## B2 PtAl in Pm-3m
DFT-LDA results
volume: 14.0 Å³ per atom

## W6PtPd in P4/mmm
r2SCAN meta-GGA results
volume: 15.4 Å³ per atom

## In2Si2O7 in C2/m, -1.5% biaxial strain in the (100) plane
DFT-LDA results
volume: 11.5 Å³ per atom
measured: unstrained In2Si2O7 (C2/m): volume = 11.89 Å³/atom (300 K, diffraction)

## ordered Ga<sub>0.5</sub>Al<sub>0.5</sub>P in R3m
GFN1-xTB (tight binding) results
volume: 21.9 Å³ per atom